Calculated properties

Crystal  Symmetry  System  Theory  Average volume per atom [A^3/atom]  measured
LiAgO  F-43m  -  PBE  13.2  -
Hf4PtCd  C2/m  -  PBEsol  19.9  -
SiO2  P6422  -  PBE  14.0  volume 13.23 Å³/atom (diffraction)
KLiSe  P4/nmm  +0.8% uniaxial strain along [100]  PET-OMat-S (machine-learned potential)  25.0  unstrained KLiSe (P4/nmm): volume 24.62 Å³/atom (diffraction)
CdSnO3  C2/m  +2% biaxial strain in the (001) plane  MACE-MPA-0 (machine-learned potential)  14.8  -
SnSb2Se2Te2  R3m  +1% uniaxial strain along [1-100]  LDA  28.3  -
Li2MgMn3O8  R-3m  -1.6% biaxial strain in the (0001) plane  CHGNet 0.3.0 (machine-learned potential)  10.1  -
LiPbAlP2  Pmmm  -  LDA  22.6  -
rock-salt InN  -  +0.8% biaxial strain in the (001) plane  PW91  13.1  unstrained InN (P63mc): volume 15.39 Å³/atom (diffraction)
NiHgAsBr  P3m1  -  LDA  21.6  -
Fe7CoPdNi5  P4mm  -0.5% biaxial strain in the (001) plane  PBEsol  11.1  -
RhCuAl2  P4mm  -1% biaxial strain in the (001) plane  BLYP  14.6  -